[DFT-r2SCAN] Cs2Pb(SeO3)2 (R-3m): formation enthalpy = -1.38 eV atom⁻¹
[r2SCAN+rVV10] triclinic NdPSe4 (No. 2): formation enthalpy = -1.00 eV atom⁻¹
[DFT-r2SCAN] hexagonal Al5Fe2 (No. 194): formation enthalpy = -0.22 eV atom⁻¹ [experimental value: Al5Fe2 (Cmcm): formation enthalpy = -178 kJ/mol (298 K, reaction of elemental powders, possibly incomplete, DSC reaction synthesis)]
[DFT-r2SCAN] cubic HfCaKSbO6 (No. 216): formation enthalpy = -2.68 eV atom⁻¹
[DFT-r2SCAN] monoclinic Sn3GaSr (No. 12): formation enthalpy = -0.27 eV atom⁻¹
[r2SCAN+U] RbVCl2F (P4/mmm): formation enthalpy = -2.25 eV atom⁻¹
[DFT-r2SCAN] orthorhombic SnMnAgSe4 (No. 74): formation enthalpy = -0.49 eV atom⁻¹
[DFT-r2SCAN] orthorhombic PdSc (No. 63): formation enthalpy = -0.87 eV atom⁻¹ [experimental value: PdSc (Pm-3m): formation enthalpy = -178.6 kJ/mol (powder, direct synthesis calorimetry)]
[DFT-r2SCAN] monoclinic Al2FeZr (No. 11): formation enthalpy = -0.38 eV atom⁻¹
[DFT-r2SCAN] orthorhombic SnNaRbF6 (No. 60): formation enthalpy = -2.97 eV atom⁻¹
[DFT-r2SCAN] Pd5CuZn6 (Cmmm): formation enthalpy = -0.50 eV atom⁻¹
[DFT-r2SCAN] cubic AlPdRuSc (No. 216): formation enthalpy = -0.85 eV atom⁻¹
[r2SCAN+rVV10] monoclinic UBi2Na3Se6 (No. 12): formation enthalpy = -1.09 eV atom⁻¹
[r2SCAN+rVV10] orthorhombic SnCaNa2As2 (No. 26): formation enthalpy = -0.71 eV atom⁻¹
[DFT-r2SCAN] hexagonal GaMgTm (No. 189): formation enthalpy = -0.55 eV atom⁻¹
[DFT-r2SCAN] triclinic PdIr4B4 (No. 2): formation enthalpy = -0.24 eV atom⁻¹
[DFT-r2SCAN] rhombohedral Fe8WZr3 (No. 160): formation enthalpy = -0.07 eV atom⁻¹
[DFT-r2SCAN] CaIn6 (P4/nbm): formation enthalpy = -0.25 eV atom⁻¹
[DFT-r2SCAN] Zr2CuZn3 (Pmm2): formation enthalpy = -0.28 eV atom⁻¹
[r2SCAN+rVV10] CsGdCl4 (P-1): formation enthalpy = -2.61 eV atom⁻¹
[r2SCAN+U] monoclinic Mn4O7F (No. 9): formation enthalpy = -1.92 eV atom⁻¹
[DFT-r2SCAN] AgHgRhCl6 (P-31c): formation enthalpy = -0.78 eV atom⁻¹
[DFT-r2SCAN] cubic ZnNi4Hf (No. 216): formation enthalpy = -0.40 eV atom⁻¹
[r2SCAN+U] PbMn7O12 (Im-3): formation enthalpy = -1.92 eV atom⁻¹